We ran r²SCAN+D3(BJ)-ATM on Ge2H6O2Se (space group Cmcm, orthorhombic) (remark: doubtful) and found that its direction-averaged hole mass mh (harmonic mean) is 1.264 m_0.

When KSbI4 (space group C2/m) (+1.5% biaxial strain in the (100) plane) is calculated with r²SCAN+D3(BJ), the volume per atom is 44 A^3/atom.

When Li2TeCl6 (space group P-31c) is calculated with DFT (LDA), the effective mass of electrons is 1.25 m_0.

We ran MACE-MPA-0 (machine-learned potential) on Ca2Ni3CuSiGe (space group P3m1) and found that its heat of formation is -0.5 eV atom⁻¹.

We ran PBEsol+DMFT on Cr2NiAu (space group P4/mmm) (-1.2% uniaxial strain along [110]) and found that its max. long-lived d moment (PM state) is 2.022 Bohr magnetons and its largest instantaneous d-shell magnetic moment is 2.830 Bohr magnetons.

We ran HSEsol on Ba3V2O3S4 (space group P63, hexagonal) and found that its magnetic moment is 0.2 Bohr magnetons per atom.

When SiH3F (space group P21/c, monoclinic) is calculated with TASK, the direction-averaged hole mass mh (harmonic mean) is 2.900 m_0.

We ran DFT (r2SCAN) on NbRuN (space group P4/nmm) and found that its volume per atom is 12 A^3/atom.

When Lu2CoGa8 (space group P4/mmm, tetragonal) is calculated with DFT (PBEsol), the N(E) within ~0.4 eV of EF is 0.335 states/eV per atom.

When ordered Tl2CTe2.5Se0.5 (space group C2, monoclinic) is calculated with hybrid DFT (HSE06), the calculated band gap is 1.2 eV.

We ran SOGGA on ordered YAs0.5Sb0.5 (space group P3m1, trigonal) (external pressure of 6 GPa) and found that its volume per atom is 24 A^3/atom.

We ran DFT (LDA) on BePb3S4 (space group P-43m, cubic) and found that its N(E) within ~0.2 eV of EF is 0.111 states/eV per atom.

When SrBa2YTe4 (space group P2/m, monoclinic) is calculated with DFT (r2SCAN), the heat of formation is -1.9 eV atom⁻¹.

When Cs2YScS4 (space group P-3m1, trigonal) is calculated with vdW-DF3-opt2, the effective mass of electrons is 0.58 m_0.

We ran TPSS on Al6Si5 (space group R-3c, rhombohedral) and found that its direction-averaged hole mass mh (harmonic mean) is 0.370 m_0.

Experimentally, ScP (Fm-3m) has a volume of 18.74 Å³/atom (diffraction). When rock salt ScP (space group Fm-3m, cubic) is calculated with MS-B86bl, the volume per atom is 19 A^3/atom.